Q: What does DFT-r2SCAN give for beta-tungsten monoboride [Cmcm, No. 63] (+0.75% axial strain in the [001] direction)?
A: The average DOS within approximately ±0.2 eV of the Fermi level is 0.368 states/eV per atom, the Fermi-surface average of vF is 7.054 10⁵ m/s, the E_strained − E_unstrained is 0.771 meV atom⁻¹ and the applied uniaxial stress (σ > 0 for tension) is 3.283 GPa.

Q: What does DFT (LDA) give for delta2-molybdenum mononitride (+2.25% axial strain in the [0001] direction)?
A: The V/N is 9.8 Å^3/atom.
As measured, unstrained MoN (P63mc) has a volume of 10.01 Å³/atom (diffraction).